DFT results

| crystal | space group | system | theory | remark | result | experiment |
|---|---|---|---|---|---|---|
| SrMg2PAs | P3m1 | - | evGW0@r²SCAN | - | calculated band gap 2.3 eV | - |
| hexagonal Gd2O3 | P-3m1 | - | PBEsol+SOC | - | net magnetic moment μ 2.8 μ_B/atom | - |
| Tl2NbIO6 | R3m | - | BEEF-vdW | doubtful | conduction-band effective mass 2.50 m_e | - |
| NiAs-type AlAs | - | +2.4% biaxial strain parallel to (0001) | HSE06 hybrid DFT | without LO-TO splitting | highest phonon wavenumber at q = 0 (without LO–TO splitting) 416 cm-1 | unstrained AlAs (zinc blende, F-43m): highest zone-centre phonon 363 cm⁻¹ (Raman) |
| ScPtRh2 | P4/mmm | at 10 GPa | DFT (PBEsol) | - | cell volume per atom 14 Å³ per atom | - |
| ScAl2N3 | I-4m2 | at 2.5 GPa | rSCAN | - | calculated band gap 2.9 eV | - |
| Au2AgIn2Sn | P-4m2 | -0.75% biaxial strain parallel to (001) | rMS-RPBEl | doubtful | E(ε) − E(0) 0.343 meV per atom | - |
| TiGe3C4 | R3m | - | PET-OMat-S (machine-learned potential) | - | K0 158 GPa | - |
| NbCoRuSi2 | I-4m2 | on the lattice of NbCoNiSi2 | PET-OMat-S (machine-learned potential) | - | lowest optical phonon frequency at Γ (imaginary shown as negative) 145.4 cm-1 | - |
| Cu2In | Cmcm | - | r2SCAN meta-GGA | - | DOS within ~0.2 eV of EF 0.269 states/eV per atom | - |
| HfTa2NbC4 | Pmm2 | - | DFT (PBEsol) | without LO-TO splitting | highest phonon wavenumber at q = 0 (without LO–TO splitting) 677 cm-1 | - |
| LuScIn | P4/nmm | using the LaScIn cell parameters | HSE06 hybrid DFT | - | DOS within ~0.2 eV of EF 1.056 states/eV per atom | - |
| LiIrSe2 | R-3m | - | r2SCAN meta-GGA | doubtful: two programs disagree under PBEsol | lowest optical phonon frequency at Γ (imaginary shown as negative) 88.11 cm-1 | - |
| Hf4Si2CN | P-3m1 | - | DFT (PBEsol) | - | lowest optical phonon frequency at Γ (imaginary shown as negative) 66.47 cm-1; phonon contribution to the basal-plane electrical resistivity at 300 K 15.71 μΩ cm; ρc (phonon-limited, 300 K) 26.38 μΩ cm; EPC constant λ 0.467; electronic mean free path ℓ at 300 K 7.188 nm | - |
| Al4P3Sb | I-42m | - | M06-SX | - | calculated band gap 1.7 eV | - |
| La5ScIn2N2 | I4/mmm | - | r²SCAN+SOC | - | DOS within ~0.2 eV of EF 0.503 states/eV per atom | - |